crystal, space group, case, theory, remark, result, measured
FeGaIn intermetallic, "Pmmm, no. 47", spins alternating (001) planes, DFT (PBEsol), -, magnetic moment 0.0 μ_B/atom, -
Zr2AlO, P63/mmc, -, HISS, -, calculated bandgap energy 0.0 eV, -
strontium calcium platinum antimonide SrCaPt4Sb4, "P4mm, no. 99", -, PBEsol+SOC, -, density of states within about 0.2 eV of the Fermi energy 0.500 states/eV per atom, -
Fe3Pd4 intermetallic, "C2/m, no. 12", -, PET-OMat-S (machine-learned potential), -, Hill-averaged shear modulus GH 41.21 GPa; Hill-averaged Young's modulus 112.8 GPa; VRH Poisson's ratio 0.368; longitudinal sound velocity vl (polycrystalline) 4.449 km/s; isotropic aggregate VS 2.030 km/s; Debye temperature (elastic) 282.2 K, -
Ba2GeO2S2, "P2_1/m, no. 11", -, DFT (PBEsol), -, E_form -2.1 eV atom⁻¹, -
tin telluride SnTe3, "Cmcm, no. 63", -, vdW-DF-cx, doubtful: it relaxed to a cell whose proportions differ from the given one's by over 8%, density of states within about 0.2 eV of the Fermi energy 0.486 states/eV per atom; energy per atom referenced to the P4/nmm structure 14.99 meV per atom, -
Rh3Zn2Sb, P-3m1, -0.8% uniaxial strain along [11-20], DFT (LDA), doubtful, E(ε) − E(0) 0.174 meV per atom, -
potassium zinc cadmium arsenide K2ZnCdAs2, "P-4m2, no. 115", -, PET-OMat-S (machine-learned potential), -, minimum optical phonon frequency ω_min at the Γ point (imaginary modes negative) 39.27 cm-1, -
barium gallium vanadium oxide Ba2GaVO6, "Fm-3m, no. 225", -, DFT (PBEsol), -, Hill-averaged shear modulus GH 95.58 GPa; Hill-averaged Young's modulus 241.3 GPa; stiffness matrix element C11 256.8 GPa; stiffness matrix element C12 125.6 GPa; stiffness matrix element C44 123.0 GPa, -
gallium aluminum indium nitride Ga4AlInN6, "R3, no. 146", -, hybrid DFT (HSE06), -, calculated bandgap energy 3.0 eV, -
aluminum niobium vanadium oxide Al2NbVO8, "Pmma, no. 51", +2.4% biaxial strain in the (001) plane, PET-MAD-S 1.6 (machine-learned potential), -, cell volume per atom 12 Å³/atom, -
C12H4N4S3, "Pna2_1, no. 33", at 1.5 GPa, r²SCAN+D3(BJ), -, cell volume per atom 11 Å³/atom, "C12H4N4S3 (Pna21) at ambient pressure: volume 12.41 Å³/atom (173 K, diffraction)"
ordered Sc0.2Al0.8N, "Immm, no. 71", -3.6% biaxial strain in the (001) plane, DFT (r2SCAN), -, directional harmonic mean hole mass ⟨1/mh*⟩⁻¹ 0.562 m_0; median energy of optical transitions 9.538 eV; avg. in-plane stress (+ = tension) -25.90 GPa, -
Ti2MoGe2Si4, "C222, no. 21", -0.75% biaxial strain in the (100) plane, DFT (r2SCAN), -, density of states within about 0.2 eV of the Fermi energy 0.274 states/eV per atom; E(ε) − E(0) 2.235 meV per atom; avg. in-plane stress (+ = tension) -3.261 GPa, -
Rb4TeSSe4, "Cm, no. 8", -, DD-RSH-CAM, -, calculated Eg^dir 2.339 eV, -
CrAsS4, -, "sheet, on the lattice of CrPS4", rev-vdW-DF2, -, magnetic moment 0.5 μ_B/atom, -
ordered MgAs0.5P3.5, "P1, no. 1", -1% uniaxial strain along [001], DFT (PBEsol), doubtful: the gap is so narrow that the bands may be inverted, electron effective mass 0.36 m_0, -
Ge2Ga2S5, "P-3m1, no. 164", -, LDA (VWN), -, calculated bandgap energy 0.0 eV, -
alpha-UCdO4, -, -, mBEEF, doubtful, electron effective mass 3.86 m_0, -
vanadium nickel gallium carbide V4NiGaC2, "P-6m2, no. 187", -, mBEEF, -, density of states within about 0.2 eV of the Fermi energy 0.540 states/eV per atom, -
WMoS2Se2, P-6m2, -, r²SCAN+rVV10, -, electron effective mass 0.59 m_0, -
LiCdBi intermetallic, "Cmcm, no. 63", -, DFT (LDA), -, density of states within about 0.2 eV of the Fermi energy 0.412 states/eV per atom, -
C12H14N4O6Zn, "P-1, no. 2", at 1 GPa, r²SCAN+D3(BJ), -, calculated Eg^dir 2.742 eV, -
Li8SnSiO8, "Amm2, no. 38", -, hybrid DFT (HSE06), -, mass per unit volume 3.139 g/cm³; avg. NN distance rNN 1.844 angstrom; a 6.112 angstrom; b-axis lattice constant 7.838 angstrom; length of lattice vector c 7.296 angstrom; average distance from the Si site to its 4 nearest neighbors 1.652 angstrom, -
C18H16S2, "P2_1/c, no. 14", -, optB88-vdW, -, calculated bandgap energy 2.6 eV, -
TaNiCo4 intermetallic, "F-43m, no. 216", on the lattice of TaIrCo4, hybrid DFT (HSE06), "doubtful: the cells may be in different spin or electronic states, so their differences needn't come from the stated change", density of states within about 0.2 eV of the Fermi energy 0.257 states/eV per atom; spin polarization near the Fermi level -7.03 %; largest atomic spin magnetic moment 1.909 μ_B, -
V2N (divanadium nitride), "I4_1/amd, no. 141", -, hybrid DFT (HSE06), doubtful: it includes the strain energy of another functional's geometry, E_form -0.9 eV atom⁻¹, V2N (P-31m): formation enthalpy -264.5 kJ/mol (298 K)
AgCdSbS4, I-4, on the lattice of AgCdPS4, r²SCAN+D3(BJ), -, directional harmonic mean hole mass ⟨1/mh*⟩⁻¹ 0.948 m_0, -
Ni3AgSn2Bi, Cm, -, optPBE-vdW, doubtful: it includes the strain energy of another functional's geometry, E_form 0.0 eV atom⁻¹, -
WNb2S4Se2, "P3m1, no. 156", +4.5% biaxial strain in the (0001) plane, GFN1-xTB (tight binding), doubtful: it relaxed to a cell whose proportions differ from the given one's by over 8%, cell volume per atom 19 Å³/atom, -
barium tin sulfide Ba3SnS4, "P4/mmm, no. 123", -, DFT (PBEsol), -, E_form -1.7 eV atom⁻¹, -
barium strontium lead oxide BaSrPb4O6, "Amm2, no. 38", on the lattice of BaSrSn4O6, optB88-vdW, -, directional harmonic mean hole mass ⟨1/mh*⟩⁻¹ 0.563 m_0, -